First-principles data

Calculations on Ga2AsBi (space group I-42d) with PET-OMAD-S (machine-learned potential) yield a shear modulus (Hill average) of 27.14 GPa, a Young's modulus (Hill average) of 68.84 GPa, an elastic constant C11 of 74.53 GPa, an elastic constant C12 of 37.20 GPa, an elastic constant C13 of 37.66 GPa and an elastic constant C33 of 71.66 GPa. With PET-OMat-S (machine-learned potential), we obtain for CGe5Si2 (space group #35) (at p = 16 GPa) (remark: without LO-TO splitting) a highest zone-center phonon frequency of 694 cm⁻¹. With HSE06, we obtain for K2Mg2SnTe4 (space group #12) (lattice fixed to that of Tl2SnMg2Te4) a calculated band gap of 1.46 eV. As measured, GePtTi (F-43m) has a = 5.935 Å (powder, diffraction). With r²SCAN, we obtain for half-Heusler GePtTi a lattice constant a of 5.950 Å, a density of 9.953 g/cm³, a mean distance to the nearest neighbour of 2.576 Å, a shortest distance from Pt to its first shell of neighbours of 2.576 Å and a longest distance from Pt to its first shell of neighbours of 2.576 Å. With HSE03, we obtain for LaRu3Ta2 (space group #123) a volume of 17.8 Å³ per atom. Calculations on Ga4PBiSb2 (space group R3m) with r²SCAN yield a volume of 27.4 Å³ per atom. With optB88-vdW, we obtain for ReVS3Te (space group P3m1) a volume of 20.1 Å³ per atom. With BEEF-vdW, we obtain for Ra2YSbO6 (space group Fm-3m) a formation energy of -2.72 eV per atom. Calculations on CuNiSi2Zr (space group #119) with LDA yield a density of states within about 0.2 eV of the Fermi level of 0.282 states/eV per atom, a shear modulus (Hill average) of 95.13 GPa, a Young's modulus (Hill average) of 243.6 GPa, an elastic constant C11 of 280.9 GPa, an elastic constant C12 of 118.3 GPa and an elastic constant C13 of 141.3 GPa. With HSE06, we obtain for NbPtCu4 (space group F-43m) a formation energy of -0.16 eV per atom. Calculations on Al2Ga2InP5 (space group #44) with PET-MAD-S 1.6 (machine-learned potential) yield a lowest optical phonon at the zone centre (negative if imaginary) of 65.03 cm⁻¹, a mean lattice thermal conductivity at 300 K of 29.82 W/(m K) and a mean lattice thermal conductivity at 300 K with a single isotope of each element of 30.42 W/(m K). Calculations on Nb2O5 (space group #12) (+1.6% strain along [100], no Poisson relaxation) with SOGGA11 (remark: doubtful: it relaxed to a cell whose proportions differ from the given one's by over 8%) yield an energy relative to the unstrained cell of 1.560 meV/atom and a uniaxial stress, positive in tension of 2.413 GPa.